First-principles data

With r2SCAN+rVV10, we obtain for Bi2MgO4 (C2/m, No. 12) a density of 8.17 g/cm³, an energy above competing phases of 52 meV/atom and a cohesive energy of 4.39 eV/atom.

Calculations on Ti6Al2C (Fm-3m) with r2SCAN meta-GGA yield a largest atomic moment of 0.21 μB, a magnetisation of 0.20 T, a size of the spin polarisation at Fermi level of 66 % and a lead of parallel spins over the best other order of 4 meV per magnetic atom.

With r2SCAN+rVV10, we obtain for CsNdS2 (R-3m, No. 166) a bulk modulus of 44 GPa.

With r2SCAN+rVV10, we obtain for Zr4O5N2 (I4cm, No. 108) a formation energy of -3.20 eV/atom.

With r2SCAN+rVV10, we obtain for a (1 0 -1) slab of patronite VS4 a surface energy of 0.18 J/m2.

With r2SCAN0, we obtain for PdGa7Rh8F48 (P-1, No. 2) a computed band gap of 3.11 eV.

Calculations on a Si-on-Se substitution in Zn3TeSe2 (Cc, No. 9) with the study of a defect (r2SCAN+rVV10, along one configuration coordinate) yield a width of the defect's emission band at half its height, at 300 K of 0.25 eV and a defect's Huang-Rhys factor of 8.2.

With r2SCAN meta-GGA, we obtain for RbCO2F (P21/m) a shear modulus of 5 GPa and a Young's modulus of 14 GPa.

Calculations on Pt7Ag4 (R-3m) with r2SCAN meta-GGA yield a density of 17.16 g/cm³, an energy above competing phases of 10 meV/atom, a cohesive energy of 4.71 eV/atom and a states at Fermi level of 0.73 per eV per atom.

With r2SCAN+DMFT at 600 K with a fixed double counting, we obtain for Mn4FeSi3 (P-31m) (double counting: fixed, kelvin: 600) a magnetic ions' share of the states at the poorer edge of the gap by DMFT, taken as 0 if there is no gap or a wide band sets it of 0.00 %.

As measured, Ba2BiFeS5 (Pnma) has a volume of 26.52 Å³/atom (293 K, diffraction). With r2SCANh, we obtain for Ba2BiFeS5 (Pnma, No. 62) a volume of 27.2 Å³/atom.

Calculations on CaLaCuSi3 (Fmmm, No. 69) with r2SCAN meta-GGA yield a formation energy of -0.69 eV/atom.

With r2SCAN meta-GGA, we obtain for ScFe2 (Fd-3m) a density of 5.96 g/cm³, an energy above competing phases of -76 meV/atom, a cohesive energy of 4.62 eV/atom and a states at Fermi level of 0.63 per eV per atom.

With r2SCAN+rVV10, we obtain for KCaAs (P4/nmm, No. 129) a shear modulus of 12 GPa and a Young's modulus of 31 GPa.

In experiments on AgAlO2 (β, cristobalite type), the band gap is 2.95 eV. With evGW0, we obtain for AgAlO2 (P63/mmc) a computed band gap of 3.16 eV.

Calculations on ScNi3Pt4 (I4/mmm, No. 139) with r2SCAN meta-GGA yield a bulk modulus of 207 GPa.